Calculated properties

## NiO₂F₂ (P1̄), on the lattice of PdO2F2
HSE results
computed band-gap energy: 2.17 eV

## CsLiAg₂Br₄ (I222)
HSE results
computed band-gap energy: 3.40 eV

## Mn₆InGaC₂ (Fm3̄m), -1% uniaxial strain along [001]
PBEsol+DMFT results
computed band-gap energy: 0.00 eV

## YC₃O₆H₃ (R3m)
HSE results
computed band-gap energy: 5.87 eV

## PtSBr₂ (P2₁/m), +2% biaxial strain in the (100) plane, other dimensions held
DFT-LDA results
computed band-gap energy: 0.99 eV

## Li2CdSnS4 (I-42m), +3% biaxial strain in the (001) plane
RS-DDH results
computed band-gap energy: 3.16 eV
measured: unstrained Li2CdSnS4 (Pmn21): optical gap = 3.26 eV (diffuse-reflectance spectroscopy)

## La₂GaSi₂Ge (P6̄m2)
MS1 results
computed band-gap energy: 0.00 eV

## BaCaIr₂Ge₆ (Amm2), at 3 GPa
r²SCAN+SOC results
computed band-gap energy: 0.00 eV

## Au2CdI4 (I-42m)
B3LYP+SOC results
computed band-gap energy: 1.87 eV

## BaCaSr₄In₂O₂ (I4/mmm)
vdW-DF3-opt1 results
computed band-gap energy: 0.00 eV

## Pb₂TeSe₆ (C2/m)
HSE results
computed band-gap energy: 0.00 eV

## SnTaGe₂ (P3m1)
HSE results
computed band-gap energy: 0.00 eV

## Al₂BAs₂Sb (Imm2), on the lattice of Ga2BAs2Sb
HSE results
computed band-gap energy: 1.49 eV

## N (C2/c), at 2 GPa
HISS results
computed band-gap energy: 10.25 eV
measured: N2 (Pa-3): optical gap = 8.5 eV (film, 6 K, VUV absorption)

## InS (C2/m)
rVV10 results
computed band-gap energy: 0.49 eV
measured: InS (orthorhombic, Pnnm): band gap = 2.11 eV (single crystal, 10 K, optical absorption)

## TiSnSSe₃ (P3m1), at 1.5 GPa
HSE results
computed band-gap energy: 0.74 eV

## Ga₃P₂As (C222)
r²SCAN results
computed band-gap energy: 1.66 eV

## antimony pentaselenide (Fdd2)
GW (G0W0 from PBEsol) results
computed band-gap energy: 1.82 eV

## HfNb₂O₄ (I4₁/amd), on the lattice of HfV2O4
HISS results
computed band-gap energy: 0.00 eV

## RhCd₂Zn₃ (P4/mmm)
HSE results
computed band-gap energy: 0.00 eV

## MgS (F-43m)
revPBE0 results
computed band-gap energy: 5.37 eV

## Nb₅Ga (P2/m), +1.5% uniaxial strain along [100]
HSE results
computed band-gap energy: 0.00 eV

## ordered Cd₀.₂Zn₀.₈Se (R3m), -0.75% biaxial strain in the (0001) plane
HSE results
computed band-gap energy: 1.88 eV
measured: Cd0.2Zn0.8Se (alloy, zincblende, F-43m): band gap = 2.37 eV (film, 300 K, spectroscopic ellipsometry)

## Mg3Cd3Se2Te4 (P3m1), -0.5% biaxial strain in the (0001) plane
HSE results
computed band-gap energy: 1.72 eV